1. Mn₂Rh₂BiSb in P4̄m2, tetragonal: HSE06 hybrid DFT calculated band gap 0.00 eV
2. Sr2PtCu in R3m, on the lattice of Sr2NiCu: optB88-vdW DOS near E_F (about ±0.2 eV) 0.650 states/eV per atom, mean Fermi velocity ⟨v_F⟩ 4.615 10⁵ m/s
3. Al6P3AsSb2 in P3m1, -0.5% uniaxial strain along [0001]: DFT (PBEsol) (remark: without LO-TO splitting) top zone-centre optical mode 431 cm^-1
4. InScAl₃N₅ in R3m, rhombohedral, -2.4% strain applied along the [0001] axis: r2SCAN+D3(BJ)+SOC strain energy E_s 7.512 meV atom⁻¹, σ (uniaxial, tension positive) -8.209 GPa
5. RbK₂ScCl₆ in R3̄, rhombohedral, +1.5% strain applied along the [112̄0] axis: HSE06 hybrid DFT calculated band gap 5.84 eV
6. LaAu₂Al in R3̄m, rhombohedral: RPA@r2SCAN formation energy -0.65 eV atom⁻¹
7. MnCoNiIn in F4̄3m, cubic: HSE06 hybrid DFT bulk modulus K 109 GPa
8. Au2SnSb in R-3m: r2SCAN meta-GGA volume 23.1 Å³ per atom
9. RhCu in R3̄m, rhombohedral: r2SCAN meta-GGA mass per unit volume 10.79 g/cm³, average nearest-neighbor distance 2.602 Å, unit-cell edge length a 2.650 Å, c lattice constant 12.63 Å, average nearest-neighbor distance at the 12-coordinate Rh site 2.626 Å
10. Cu₂TlGaS₄ in I4̄, tetragonal: HSE06 hybrid DFT calculated smallest direct gap 1.061 eV, reciprocal of the direction-averaged inverse hole effective mass 0.328 m₀
11. CdZn3S2Se2 in Pm: HSE06 hybrid DFT (remark: without LO-TO splitting) top zone-centre optical mode 315 cm^-1
12. NaIBr₂ in C2/m, monoclinic: r2SCANh volume 37.0 Å³ per atom
13. 2H-WSe₂ in P6₃/mmc, hexagonal, +6.75% shear deformation between [11̄00] and [112̄0]: GFN1-xTB (tight binding) calculated smallest direct gap 1.917 eV [experiment: unstrained WSe2 (2H, P63/mmc): smallest direct gap = 1.73 eV]
14. LaYS₃ in Cmcm, orthorhombic: rev-vdW-DF2 calculated smallest direct gap 1.121 eV [experiment: LaYS3 (P21/m): band gap = 2.0 eV (at an unstated temperature)]
15. thortveitite-type In₂Si₂O₇, uniaxial ε_[010] = -2.4%, ε_⊥ = 0: DFT (PBEsol) (remark: without LO-TO splitting) top zone-centre optical mode 1128 cm^-1 [experiment: unstrained In2Si2O7 (C2/m): highest zone-centre phonon = 1175 cm⁻¹ (infrared spectroscopy)]
16. AuAsO₄ in C2/c, monoclinic: SevenNet-0 (machine-learned potential) volume 16.5 Å³ per atom
17. CaMnCl₆ in C2, monoclinic: rVV10 formation energy -1.64 eV atom⁻¹
18. Ba2TiPtO6 in Fm-3m: HSE06 hybrid DFT calculated band gap 2.46 eV
19. Re₂MoS₄Se₂ in P6̄m2, hexagonal: LDA (VWN) magnetic moment 0.00 Bohr magnetons per atom
20. In3GaPSb3 in Pm: HSE06 hybrid DFT calculated band gap 0.00 eV
21. Fr₂CsHF₂ in C2/m, monoclinic: DFT (PBEsol) longitudinal wave velocity of the polycrystalline aggregate 2.269 km/s, shear sound speed (polycrystalline) 1.246 km/s, Debye temperature derived from elastic moduli 134.8 K
22. AgLaSn in P6₃/mmc, hexagonal: DFT (PBEsol) formation energy -0.66 eV atom⁻¹
23. Mg3ZnIn2 in P4/mmm: DFT (PBEsol) DOS near E_F (about ±0.2 eV) 0.399 states/eV per atom, shear modulus (VRH average) 18.70 GPa, Young's modulus (Voigt–Reuss–Hill average) 49.61 GPa, elastic stiffness constant C11 78.78 GPa, elastic stiffness constant C12 29.21 GPa, elastic stiffness constant C13 34.76 GPa
24. TaCu2Al in P4/mmm: MS2 DOS near E_F (about ±0.2 eV) 0.480 states/eV per atom, mean Fermi velocity ⟨v_F⟩ 5.988 10⁵ m/s
25. zinc blende AlP in F4̄3m, cubic, -0.8% (111) biaxial strain: DFT (PBEsol) calculated smallest direct gap 3.177 eV [experiment: unstrained AlP (zincblende, F-43m): smallest direct gap = 3.63 eV (at zone centre, extrapolated to 0 K)]
26. Li₃PS₄ in P4̄3m, cubic: B1WC volume 26.7 Å³ per atom
27. PtAu₅ in C2/m, monoclinic: r2SCAN meta-GGA shortest center-to-vertex distance in the Pt coordination polyhedron 2.840 Å, longest Pt–X distance (X = first-shell neighbor) 2.963 Å
28. Cd₃Zn₂Se₂Te₃ in Imm2, orthorhombic, -2% (010) biaxial strain: r2SCAN meta-GGA volume 29.2 Å³ per atom
29. LiYAl₄ in P3̄m1, trigonal: DFT (PBEsol) formation energy -0.29 eV atom⁻¹
30. Zn₂Si in R3̄m, rhombohedral: HSE06 hybrid DFT (remark: without LO-TO splitting) top zone-centre optical mode 384 cm^-1
31. TaNbCN in Pmm2, orthorhombic, keeping the TaWCN lattice: r2SCAN meta-GGA λ_e-ph 0.456, electron mean free path at 300 K 5.270 nm
32. ScZrTi2Sb2 in I4mm: LAK DOS near E_F (about ±0.2 eV) 0.746 states/eV per atom